HSE gives hexagonal Sc₃FeIn₃Ge₂ (space group P-62m, #189) a theoretical electronic band gap of 0.00 eV. HSE predicts that the (10-10) surface of Ta2W (space group P-3m1) (7.9 Å film) has a theoretical electronic band gap of 0.00 eV. HISS predicts that the (10-10) facet of trigonal Ti₅Ni₇ (space group P-3m1, #164) (12.4 Å thick film) has a theoretical electronic band gap of 0.00 eV. HSE12s predicts that triclinic Zr₈Zn₃CdO₂ (space group P1, #1) has a theoretical electronic band gap of 0.00 eV. PBEsol+SOC predicts that the (100) facet of tetragonal SrPt₂CuGa (space group I-4m2, #119) (4.2 Å thick film) has a theoretical electronic band gap of 0.00 eV. r2SCAN+rVV10 gives cubic Rb₂MnI₆ (space group Fm-3m, #225) a theoretical electronic band gap of 0.00 eV. HSE predicts that the (10-10) facet of rhombohedral BaCu₄As₂ (space group R-3m, #166) (6.0 Å thick film) has a theoretical electronic band gap of 0.00 eV. HSE gives the (010) facet of monoclinic La₂C₂O (space group C2/c, #15) (6.4 Å thick film) a theoretical electronic band gap of 0.00 eV. HSE gives the (100) facet of orthorhombic Ta₃Pd (space group Cmmm, #65) (5.2 Å thick film) a theoretical electronic band gap of 0.00 eV. HISS gives the (11-20) facet of trigonal BaMgBiH (space group P3m1, #156) (7.2 Å thick film) a theoretical electronic band gap of 2.07 eV. r²SCAN predicts that orthorhombic GaAlBP₃ (space group Imm2, #44) has a theoretical electronic band gap of 1.05 eV. r2SCANh gives monoclinic BaSrBi₄O₈ (space group Cm, #8) a theoretical electronic band gap of 3.70 eV. HSE predicts that the (100) facet of orthorhombic ZrTaN₃ (space group Pnma, #62) (11.4 Å thick film) has a theoretical electronic band gap of 1.13 eV. r²SCAN predicts that the (0001) facet of hexagonal AmCl₃ (americium trichloride) (space group P6₃/m, #176) (6.2 Å thick film) (remark: doubtful: the gap is so narrow that the bands may be crossed or inverted) has a theoretical electronic band gap of 0.14 eV. GGA-PBEsol predicts that orthorhombic Cr₅Mn (space group Cmmm, #65) has a theoretical electronic band gap of 0.00 eV. HSE06+D3(BJ) gives monoclinic In₃GaSe₃S (space group Pm, #6) a theoretical electronic band gap of 1.40 eV. rVV10 predicts that monoclinic SnTeS₄ (space group P2/m, #10) has a theoretical electronic band gap of 0.56 eV. HSE gives a (100) slab of LaPdGe₂Si (with a thickness of about 11 Å, orientation given in the ordered crystal's own axes) a theoretical electronic band gap of 0.00 eV. HSE gives the (10-10) surface of FrSnAs (space group P63mc) (7.3 Å film) a theoretical electronic band gap of 0.71 eV. HSE predicts that tetragonal ReW₂Ni₁₂ (space group I4/m, #87) has a theoretical electronic band gap of 0.00 eV. r²SCAN predicts that trigonal Nb₂V₂CN₃ (space group P3m1, #156) has a theoretical electronic band gap of 0.00 eV. GGA-PBEsol predicts that cubic SrY₂O₄ (strontium yttrate) (space group Fd-3m, #227) has a theoretical electronic band gap of 3.78 eV. Measurements on SrY2O4 (Pnma) find a band gap of 6.1 eV (vacuum-ultraviolet reflectance). HSE predicts that the (110) facet of cubic MgPtPdAl (space group F-43m, #216) (8.7 Å thick film) has a theoretical electronic band gap of 0.00 eV. SOGGA11-X predicts that monoclinic Cd₂Zn₃HgS₃Se₃ (space group Cm, #8) has a theoretical electronic band gap of 3.50 eV.